Calculated properties

Within DFT-PBE, a neutral O vacancy (next to 1 Ti and 2 V) in VTiO₄ (Cmmm) (24-atom cell, from the pure elements) is found to have a formation energy of 3.24 eV.
NbZrC₂ (R3̄m) was studied in PET-MAD-S 1.6 (machine-learned potential), where its volume equals 12.0 Å³/atom.
Within DFT-HSE06, a (112̄0)-oriented surface of O3-sodium cobalt oxide (R3̄m) (7.2 Å film) is found to have an ionization potential of 4.74 eV.
calcium metavanadate (CaV₂O₆) (C2/m) was studied in HSEsol, where its calculated band gap equals 4.21 eV.
CrWSi₄ (C2/m) was studied in DFT-PBEsol, where its formation energy equals -0.44 eV/atom.
Within DFT-PBE, HfZrTi2Si4Ge4 (P2) is found to have a density of states within about 0.4 eV of the Fermi level of 0.356 states/eV per atom.
A (001)-oriented surface of GaCsS₂-mC16 (5.5 Å film) was studied in DFT-r2SCAN, where its electron affinity equals 1.64 eV.
A (010)-oriented surface of gallium (Ga) (Cmce) (7.7 Å film) was studied in PBE+rVV10L (remark: doubtful: it includes the strain energy of another functional's geometry), where its surface energy equals 0.91 J/m2. Measurements on Ga (Cmce) find a mean surface energy of 0.767 J/m² (283 to 293 K).
Within PBE+D3(BJ), a neutral O vacancy (site 3 of 4) in ordered Mg₀.₂₅Zn₀.₇₅O (P3m1) (32-atom cell, from the pure elements) (remark: doubtful: it includes the strain energy of another functional's geometry) is found to have a formation energy of 5.39 eV.
aluminum niobate (AlNbO₄) (Cmc2₁) was studied in SevenNet-l3i5 (machine-learned potential), where its volume equals 12.5 Å³/atom.
A sheet of CdGeI4 (Pm) (2 layers) was studied in DFT (LDA), where its ionization potential equals 6.07 eV.
Bi₂Ag₉Au (Cmmm) was studied in rSCAN, where its calculated band gap equals 0.00 eV.
Within HSE06@PBE, a (001)-oriented surface of B1 lead telluride (16.1 Å film) is found to have an electron affinity of 3.58 eV. In experiments on PbTe (Fm-3m), the electron affinity is 4.6 eV (photoemission).
Within DFT-PBE, InGa2AlP4 (Pm) is found to have a formation energy of -0.41 eV/atom.
A substitutional Mo impurity at the Ta site in ordered LiTa₀.₅Nb₀.₅O₃ (R3) (1 in 4) was studied in DFT-PBE (remark: doubtful), where its net spin moment of the cell equals 0.333 μB and its largest spin moment on one atom equals 0.263 μB.
A (001)-oriented surface of zirconium oxysulfide (ZrOS) (P2₁3) (11.4 Å film) was studied in DFT (LDA), where its calculated smallest direct gap equals 1.854 eV.
Within DFT-HSE06, the (100) surface of In2Ga3Sb5 (Imm2) (4.4 Å film) is found to have an electron affinity of 3.66 eV.
Within DFT-PBEsol, ordered Sn₀.₂₅Si₀.₂₅Ge₀.₅O₂ (Pmmm) is found to have a volume of 9.8 Å³/atom.
Within DFT-PBEsol, a neutral Pb-on-Sn antisite in lead metastannate (PbSnO₃) (R3c) (30-atom cell) is found to have a mean outward shift of the defect site's first shell of neighbours of 0.076 Å and a largest shift of a host atom of 0.111 Å.
Within DFT-PBE, a slab model of the (010) surface of AlGa₂NP₂ (about 7 Å thick (on the ordered crystal's own axes), with As for the outermost P) is found to have a mean distance to the nearest neighbour of 2.059 Å, a height between the outermost atoms of 6.560 Å and a distance from a replaced site to the nearest atom of the rest of the film of 2.416 Å.
A substitutional Cd impurity at the In site in zincblende indium bismuthide (1 in 16) was studied in DFT-PBE (remark: doubtful), where its substitution energy equals 0.15 eV.
An atomically thin sheet of cadmium chloride (CdCl₂) (R3̄m) (2 layers) was studied in PBE+D3(BJ), where its cleavage energy equals 0.20 J/m2.
Within r2SCAN+rVV10, the (11-20) surface of InAl4P3As2 (R3m) (6.0 Å film) is found to have an ionization potential of 5.68 eV.
Within DFT-PBE, a (001)-oriented surface of VTa₂C₃ (Immm) (18.6 Å film) is found to have a work function of 4.06 eV.
A (010)-oriented surface of ordered W₀.₅Mo₀.₅ (Cmmm) (9.0 Å film) was studied in DFT-PBE (remark: doubtful), where its density of states within about 0.2 eV of the Fermi level equals 0.949 states/eV per atom.
The (100) surface of CoCuO4 (Cmmm) (12.1 Å film) was studied in DFT-PBEsol, where its mean distance to the nearest neighbour equals 1.816 Å, its distance between the film's outermost nuclei equals 11.45 Å and its shortest distance between two atoms equals 1.692 Å.
Within DFT-PBE, a substitutional Al impurity at the Zn site in zinc metasilicate (ZnSiO₃) (Imm2) (25% Al) is found to have a lattice constant a of 2.792 Å, a lattice constant b of 11.49 Å, a lattice constant c of 6.060 Å, a mean distance from the doped site to its 4 nearest neighbours of 1.786 Å and a change in volume per atom of 5.930 %.
Within PET-OMat-S+D3(BJ) (machine-learned potential), an atomically thin sheet of Pt₂HfSSe₅ (Cm) (1 layer) is found to have a cleavage energy of 0.49 J/m2.
zinc germanium nitride (ZnGeN₂) (R3m) was studied in PET-OMat-S+D3(BJ) (machine-learned potential), where its bulk modulus equals 149 GPa.
An atomically thin sheet of ZrAsBr (P3m1) (2 layers) was studied in PBE+D3(BJ) (remark: doubtful), where its ionization potential equals 4.58 eV.
The (010) surface of TaNbP2 (Imm2) (10.0 Å film) was studied in DFT-PBE, where its surface energy equals 2.67 J/m2.
Within DFT-PBE, a neutral Sr vacancy in ordered Ba₀.₅Sr₀.₅TiO₃ (R3m) (40-atom cell, from the pure elements) (remark: doubtful: it includes the strain energy of another functional's geometry) is found to have a formation energy of 8.22 eV.